* ordered MoSe<sub>0.5</sub>Te<sub>1.5</sub> in #44, -1% biaxial strain in the (010) plane: rev-vdW-DF2 energy relative to the unstrained cell 2.582 meV/atom, mean in-plane stress, positive in tension -1.649 GPa
* 2H beta-gallium selenide: BLYP+D3 volume 26.3 Å³ per atom; vs measured: volume 24.13 Å³/atom (diffraction)
* CSi<sub>9</sub> in #82: GGA-PBEsol (remark: without LO-TO splitting) highest zone-center phonon 695 cm⁻¹
* Mg<sub>4</sub>Zn<sub>3</sub>O<sub>7</sub> in #160, at 8 GPa: rigid-ion Morse (force field) volume 8.9 Å³ per atom
* W2MoReS8 in P3m1, +1.6% biaxial strain in the (11-20) plane, other dimensions held: PBE+D3(BJ) mean distance to the nearest neighbour 2.404 Å, shortest distance from Re to its first shell of neighbours 2.390 Å, longest distance from Re to its first shell of neighbours 2.400 Å
* cubic SrTiO3 in Pm-3m: SevenNet-0 (machine-learned potential) volume 12.3 Å³ per atom; vs measured: volume 11.91 Å³/atom (diffraction)
* 2H-tungsten diselenide in #194, +2.4% biaxial strain in the (0001) plane: PBE+D3(BJ) lattice constant a 3.359 Å, lattice constant c 12.68 Å, density 9.162 g/cm³, mean distance to the nearest neighbour 2.551 Å, shortest distance from Se to its first shell of neighbours 2.551 Å, longest distance from Se to its first shell of neighbours 2.551 Å; vs measured: unstrained WSe2 (P63/mmc): a = 3.28 Å, density 9.2 g/cm³
* CuAl<sub>5</sub> in #164, -1.5% uniaxial strain along [0001]: GGA-PBEsol density of states within about 0.4 eV of the Fermi level 0.361 states/eV per atom, uniaxial stress, positive in tension -1.742 GPa
* NiCdTi2O6 in R3: GGA-PBEsol density 5.630 g/cm³, mean distance to the nearest neighbour 1.927 Å, lattice constant a 5.133 Å, lattice constant c 14.07 Å, mean distance from the Cd site to its 6 nearest neighbours 2.289 Å
* gadolinium oxide in #115: r²SCAN calculated band gap 1.62 eV; vs measured: Gd2O3 (cubic, Ia-3): band gap 5.4 eV
* In<sub>2</sub>GaAlS<sub>6</sub> in #187: r²SCAN volume 20.9 Å³ per atom
* ordered Sn<sub>0.25</sub>Ge<sub>0.75</sub>O<sub>2</sub> in #12, +1% biaxial strain in the (001) plane: PBE0@PBE calculated smallest direct gap 3.161 eV